At the PBE0-1/3+SOC level, SiP₄Se₇ (P3̄m1, no. 164) shows a calculated smallest direct gap of 0.643 eV.

At the PET-OMat-S (machine-learned potential) level, Gd₄SnPTe₂ (Cmmm, no. 65) (P2/m order with 62% unlike pairs) shows an energy relative to the P2/m order with 46% unlike pairs of 33.13 meV/atom.

At the WC level, Pt₇Pb (Fm3̄m, no. 225) shows a volume of 16.0 Å³/atom.

At the r²SCAN level, Mn₂RuGa (P4/mmm, no. 123) (at 2 GPa) shows a calculated band gap of 0.00 eV.

According to HSE12, BaFePtP₂ (F222, no. 22) (-1.5% uniaxial strain along [110]) has a net moment of 0.00 μB/atom.

At the LDA level, WSSe (P3m1) (P3m1 order with 33% unlike pairs) (remark: doubtful: it includes the strain energy of another functional's geometry) shows an energy of formation of -0.81 eV/atom.

At the r2SCAN0 level, Zn₂OCl₂ (Fddd, no. 70) (+1.5% uniaxial strain along [001]) shows a calculated smallest direct gap of 5.029 eV.

At the r2SCAN+rVV10 level, IrCuN₄ (Cmmm, no. 65) shows a volume of 10.1 Å³/atom.

At the rev-vdW-DF2 level, HfMo2S8 (C2/m) shows an energy of formation of -0.64 eV/atom.

According to r²SCAN, AgCu₃Au₃ (I4mm, no. 107) has an energy of formation of -0.01 eV/atom.

According to LDA, TiSb₃P (Pm, no. 6) (+3% uniaxial strain along [010], other dimensions held) (remark: doubtful) has an energy relative to the unstrained cell of 6.974 meV/atom.

According to MS2, BaCaZr2O6 (P4/mmm) has a calculated smallest direct gap of 3.614 eV.

According to MACE-MPA-0 (machine-learned potential), V₁₀Ru (C2/m, no. 12) has a shear modulus (Hill average) of 55.36 GPa, a Young's modulus (Hill average) of 152.6 GPa, a Poisson's ratio (Hill average) of 0.378, a longitudinal speed of sound in a polycrystal of 6.413 km/s, a transverse speed of sound in a polycrystal of 2.841 km/s and an elastic Debye temperature of 401.5 K.

According to HLE17, CaIn₂As (P4/mmm, no. 123) has a density of states within about 0.2 eV of the Fermi level of 0.350 states/eV per atom and a mean Fermi velocity of 8.021 10⁵ m/s.

At the GGA-PBEsol level, Fe₃Si₂ (R3̄m, no. 166) (-0.75% biaxial strain in the (0001) plane) shows a net moment of 0.92 μB/atom.

At the mBJ level, Si₃GeC₆ (Cm, no. 8) (-2.4% uniaxial strain along [100]) shows a calculated smallest direct gap of 2.009 eV.

According to r²SCAN, NbP (Pnma, no. 62) has a bulk modulus of 189 GPa. Experiment gives NbP (I41md) a bulk modulus of 207 GPa (synchrotron XRD in a diamond anvil cell).

At the r²SCAN level, Ba4CuO5 (I4/m) shows a largest spin moment on one atom of 0.581 μB.

According to SevenNet-l3i5 (machine-learned potential), RhRu₇ (P6̄m2, no. 187) (at 10 GPa) has a volume of 14.6 Å³/atom.

According to rVV10, C₄F₁₂O₅Sb₂ (C2/c, no. 15) (at 4 GPa) has a volume of 11.8 Å³/atom. In the lab, C4F12O5Sb2 (C2/c) at ambient pressure shows a volume of 14.76 Å³/atom (diffraction).

At the r²SCAN level, InMnVF6 (P312) shows a net moment of 0.78 μB/atom.

At the PET-OMat-S (machine-learned potential) level, TaNb5Co4Ni2 (Imm2) (remark: without LO-TO splitting) shows a top optical phonon of 254 cm-1.

According to MS1, BaNa₄Y₄ (I4/mmm, no. 139) (remark: doubtful: it includes the strain energy of another functional's geometry) has an energy of formation of 0.39 eV/atom.

At the r²SCAN level, Ga₇AlN₈ (Cm, no. 8) (at 4 GPa) shows a hole mass (harmonic mean over directions) of 0.583 m_e.